First-principles data

Calculations on layered LiCrO₂ in R-3m with PBEsol+U (remark: not the ground state) yield a direction-averaged hole mass m_h (harmonic mean) of 2.855 m_e and a highest spin moment of any atom of 2.516 μ_B. When it is measured, the ordered moment is 2.68 μB (for Cr, neutron diffraction).

With HSE, we obtain for ScAg₅ in C2/m (+2% biaxial strain in the (010) plane, other dimensions held) an electronic density of states near the Fermi level (within about 0.2 eV) of 0.409 states/eV per atom, a strain energy per atom of 7.487 meV per atom and a ⟨σ_∥⟩ (tension positive) of 3.098 GPa.

Calculations on Pb₃ZnSSe₃ in Amm2 (at 0.5 GPa) with r²SCAN yield a cell volume per atom of 28 Å^3/atom.

Calculations on PoBiBr in P3m1 (+2% uniaxial strain along [11-20]) with r²SCAN+D3(BJ) yield a direction-averaged hole mass m_h (harmonic mean) of 0.877 m_e, a median photon energy hν for optical transitions of 3.309 eV, a strain energy per atom of 1.635 meV per atom and an axial stress under uniaxial loading (tensile positive) of 0.748 GPa.